According to r²SCAN, ordered Y2Si0.5Ge0.5S in Cmmm has a mean atomic volume of 23.3 Å^3/atom.

At the HSE06 level, InMg2SbO6 in R3 (+1% [0001] uniaxial strain) shows a calculated energy gap of 4.05 eV.

At the SevenNet-0+D3(BJ) (machine-learned potential) level, Al2GaTe3 in C2/m shows a softest optical mode frequency at q = 0 (negative if unstable) of 34.95 cm-1.

According to RPA@r2SCAN, WIr2Co in P4/mmm has a total energy with respect to the Cmcm structure of 87.96 meV atom⁻¹.

At the r²SCAN level, Rh3YbB2 in P6/mmm (remark: doubtful: two programs disagree under PBEsol) shows a density of electronic states g(E) within roughly 0.2 eV on either side of the Fermi level of 0.170 states/eV per atom.

At the r²SCAN level, Ni5Cu5Co2 in C2/m ((001) in-plane biaxial strain of +1.5%) shows a unit-cell parameter a of 10.77 Å, a unit-cell parameter b of 3.502 Å, a c of 7.916 Å, a D_calc of 9.118 g/cm³, a nearest-neighbor distance averaged over all atoms of 2.468 Å and a smallest first-neighbour distance of copper of 2.466 Å.

At the PET-OMat-S (machine-learned potential) level, Ir4FeLa2Si3 in P-4m2 (remark: not the ground state) shows a mean atomic volume of 17.7 Å^3/atom.

At the PBEsol level, Mn2CoIn in F-43m (-1.2% biaxial strain in the (001) plane) (remark: doubtful) shows a D_calc of 8.932 g/cm³, a nearest-neighbor distance averaged over all atoms of 2.578 Å, a smallest first-neighbour distance of cobalt of 2.578 Å, a largest Co–ligand distance in the first coordination shell of 2.578 Å and a (001) out-of-plane strain of 1.843 %.

When unstrained CH7N7O4 (Pc) is measured, the volume is 9.59 Å³/atom (293 K, diffraction). According to PET-OMAD-S+D3(BJ) (machine-learned potential), CH7N7O4 in Pc ((001) in-plane biaxial strain of -3%) has a mean atomic volume of 8.8 Å^3/atom.

When unstrained Cu2SrGeS4 (trigonal) is measured, the band gap is 2.8 eV. At the RS-DDH level, Cu2SrGeS4 in I-42m (lattice fixed to that of CaCu2GeS4) shows a calculated energy gap of 2.53 eV.

At the GLLB-SC level, ordered SnHg0.5Zn0.5S2 in Cm shows a directional harmonic mean hole mass ⟨1/mh*⟩⁻¹ of 0.702 mₑ.

At the r2SCAN+D3(BJ) level, TaS2 in Pa-3 shows a density of electronic states g(E) within roughly 0.4 eV on either side of the Fermi level of 0.816 states/eV per atom and a total energy with respect to the R-3m structure of 404.9 meV atom⁻¹.

According to HSE06+D3(BJ), CBr3F in Pnma (remark: doubtful) has a directional harmonic mean hole mass ⟨1/mh*⟩⁻¹ of 3.247 mₑ.

According to HSE06, GaAl5N5As in P1 (under biaxial strain of +2.4% in the (001) plane, other dimensions fixed) has a CBM effective mass of 0.25 mₑ.

According to EAM (force field), Ni5Pt3 in I-4m2 (remark: without LO-TO splitting) has a highest Γ-point phonon frequency of 267 cm-1.

At the r2SCAN+D3(BJ) level, SnAu2F8 in P-1 shows a calculated minimum direct band gap of 1.838 eV.

At the PBEsol+DMFT level, V2FeSi2 in P4/mbm shows a calculated energy gap of 0.00 eV.

At the r²SCAN level, SnCuPd2 in Fm-3m (at 4 gigapascals) shows a mean atomic volume of 15.0 Å^3/atom.

At the GW (G0W0@HSE06) level, Pb2BaTe3 in P-3m1 ((0001) in-plane biaxial strain of +0.5%) shows a strong-absorption onset (α = 10 μm⁻¹) of 2.480 eV, an optical reflectivity at a wavelength of 589 nm of 37.22 %, an index of refraction at 589 nm of 4.129, an extinction coefficient at 589 nm of 0.042, an index of refraction at 193 nm of 0.829 and an extinction coefficient at 193 nm of 1.345.

At the PBEsol level, ZnCuSn2O6 in R3 shows a mean atomic volume of 11.4 Å^3/atom.

According to HSE06+D3, C12H12N2Se2 in P-1 (at 3 gigapascals) has a calculated minimum direct band gap of 2.873 eV.

At the TM level, Ni2PtRu3 in Pmma shows a density of electronic states g(E) within roughly 0.4 eV on either side of the Fermi level of 1.410 states/eV per atom.

At the r2SCAN+rVV10 level, Ga5B3N7Sb in P3m1 shows a density of electronic states g(E) within roughly 0.4 eV on either side of the Fermi level of 0.058 states/eV per atom.

According to LDA, NbFeBC in P4/nmm has a density of electronic states g(E) within roughly 0.2 eV on either side of the Fermi level of 0.574 states/eV per atom, a spin polarization near EF of -18.31 % and a maximum atom-resolved spin moment of 1.386 μ_B.